## Li2CuAsS4 (I-42m)
HSE06 results
volume per atom: 19.4 Å3/atom

## PbHfO3 (R-3)
r²SCAN results
volume per atom: 17.4 Å3/atom
experiment: PbHfO3 (Pbam): volume = 14.12 Å³/atom (diffraction)

## CuIn3P2Se2 (P-4m2)
LDA results
volume per atom: 24.0 Å3/atom

## Ge6SiO8 (F-43m)
r²SCAN results
volume per atom: 16.0 Å3/atom